Simulation summary

When 3R-AgInO2 (ε_[11-20] = -3%, uniaxial) is calculated with BLYP (remark: without LO-TO splitting), the highest-frequency Γ mode without LO–TO splitting is 556 cm^-1. When unstrained AgInO2 (3-layer polytype, R-3m) is measured, the highest zone-centre phonon is 614 cm⁻¹ (powder, Raman).
We ran MACE-MPA-0 (machine-learned potential) on monoclinic yttrium scandium gallium nitride (Y3Sc2GaN6) (space group #12) and found that its G_VRH is 93.95 GPa, its E_Hill is 238.2 GPa, its VRH Poisson's ratio is 0.268, its aggregate compressional wave velocity V_P is 7.374 km/s, its isotropic aggregate V_S is 4.154 km/s and its Debye temperature derived from elastic moduli is 585.5 K.